Calculations on Rb<sub>2</sub>TaNbO<sub>6</sub> (space group Fm-3m) (same cell size and shape as K<sub>2</sub>TaNbO<sub>6</sub>) with PBE yield a softest optical mode frequency at q = 0 (negative if unstable) of -154.8 1/cm.
With MACE-MPA-0 (machine-learned potential), we obtain for BaPbHf<sub>2</sub>O<sub>6</sub> (space group Pmm2) a softest optical mode frequency at q = 0 (negative if unstable) of 28.65 1/cm.
Experiment gives SrTiO3 (Pm-3m) a refractive index of 2.409 (single crystal, at 589 nm, Verneuil boule). Experiment gives SrTiO3 (cubic perovskite, Pm-3m) an electronic permittivity of 5.1 (single crystal, ellipsometry). Experiment gives SrTiO3 (phase not stated) a size of the birefringence of 0.0024 (single crystal, fully 18O-substituted, approximate low-temperature maximum, under 1.40 kV/cm along [110], rotating analyzer). Calculations on SrTiO3 (space group P4mm) with LDA yield a softest optical mode frequency at q = 0 (negative if unstable) of 53.54 1/cm, an average high-frequency dielectric constant of 6.386, a n<sub>avg</sub> (long-wavelength limit, mean over directions) of 2.527 and a birefringence Δn (n<sub>e</sub> − n<sub>o</sub>) of -0.001.
With PBE, we obtain for In<sub>2</sub>NP (space group P3m1) a softest optical mode frequency at q = 0 (negative if unstable) of 60.72 1/cm.
With r²SCAN+rVV10, we obtain for InGaS<sub>2</sub> (space group P6<sub>3</sub>mc) a softest optical mode frequency at q = 0 (negative if unstable) of 21.56 1/cm.
With MACE-MPA-0+D3(BJ) (machine-learned potential), we obtain for Gd<sub>2</sub>O<sub>2</sub>Se (space group I4/mmm) (same cell size and shape as Gd<sub>2</sub>O<sub>2</sub>Te) a softest optical mode frequency at q = 0 (negative if unstable) of 36.35 1/cm.
With PET-MAD-S 1.6 (machine-learned potential), we obtain for a 2D sheet of BiI<sub>3</sub> a softest optical mode frequency at q = 0 (negative if unstable) of 30.94 1/cm.
Calculations on GaAlPBi (space group Pmm2) with PBE yield a softest optical mode frequency at q = 0 (negative if unstable) of 58.38 1/cm.
With PBE, we obtain for SiC7 (space group P-43m) a softest optical mode frequency at q = 0 (negative if unstable) of 525.6 1/cm and an average high-frequency dielectric constant of 6.509.
Calculations on sulvanite-type Cu<sub>3</sub>NbS<sub>4</sub> with PBEsol yield a softest optical mode frequency at q = 0 (negative if unstable) of 90.72 1/cm, an average high-frequency dielectric constant of 6.806, a n<sub>avg</sub> (long-wavelength limit, mean over directions) of 2.609 and a birefringence Δn (n<sub>e</sub> − n<sub>o</sub>) of 0.000.
Calculations on InAlPSb (space group Pmm2) (ε<sub>biax</sub> = +2% in the (001) plane) with PET-OMat-S (machine-learned potential) yield a softest optical mode frequency at q = 0 (negative if unstable) of 67.50 1/cm.
Calculations on TaNb3As2P2 (space group Pmm2) with PET-MAD-S 1.6 (machine-learned potential) yield a softest optical mode frequency at q = 0 (negative if unstable) of 72.43 1/cm.
Calculations on MgZnSSe (space group P3m1) (under uniaxial strain of +1.6% in the [0001] direction) with PBEsol yield a softest optical mode frequency at q = 0 (negative if unstable) of 39.90 1/cm, an average high-frequency dielectric constant of 5.499 and a n<sub>avg</sub> (long-wavelength limit, mean over directions) of 2.345.
Calculations on Mg<sub>4</sub>PbSi (space group R3m) with MACE-MPA-0 (machine-learned potential) yield a softest optical mode frequency at q = 0 (negative if unstable) of 59.73 1/cm.
With r2SCAN, we obtain for ω-Nb a softest optical mode frequency at q = 0 (negative if unstable) of -162.5 1/cm.
Calculations on MnFe<sub>2</sub> (space group P-3m1) (ε<sub>biax</sub> = -4.5% in the (0001) plane) with LDA yield a softest optical mode frequency at q = 0 (negative if unstable) of 171.9 1/cm.
With SevenNet-0 (machine-learned potential), we obtain for AlB2-type TiB<sub>2</sub> (space group P6/mmm) (shear strain of +3.38% between the [0001] and [1-100] directions) a softest optical mode frequency at q = 0 (negative if unstable) of 339.3 1/cm.
With PET-MAD-S 1.6 (machine-learned potential), we obtain for BAl<sub>3</sub>Sb<sub>4</sub> (space group Amm2) a softest optical mode frequency at q = 0 (negative if unstable) of 46.13 1/cm.
With PBE, we obtain for Hf<sub>3</sub>ZrS<sub>8</sub> (space group P-4m2) a softest optical mode frequency at q = 0 (negative if unstable) of -71.70 1/cm.
Calculations on SnSiTe2F2 (space group Pmn21) with LDA (remark: doubtful) yield a softest optical mode frequency at q = 0 (negative if unstable) of 17.37 1/cm.
With GFN1-xTB (tight binding), we obtain for Al4P2AsSb (space group Pmm2) (+1% uniaxial strain along [010]) a softest optical mode frequency at q = 0 (negative if unstable) of 38.42 1/cm.
With LDA, we obtain for B3 ZnO (shear strain of +5.4% between the [001] and [110] directions) a softest optical mode frequency at q = 0 (negative if unstable) of 395.8 1/cm.
With MACE-MPA-0 (machine-learned potential), we obtain for AgCoAl (space group I4mm) ((001) in-plane biaxial strain of +4.5%, no out-of-plane cell relaxation) a softest optical mode frequency at q = 0 (negative if unstable) of 82.10 1/cm.
Calculations on Sc<sub>2</sub>InN<sub>3</sub> (space group P-3m1) ((0001) in-plane biaxial strain of +2.4%, no out-of-plane cell relaxation) with PET-MAD-S 1.6 (machine-learned potential) yield a softest optical mode frequency at q = 0 (negative if unstable) of 122.5 1/cm.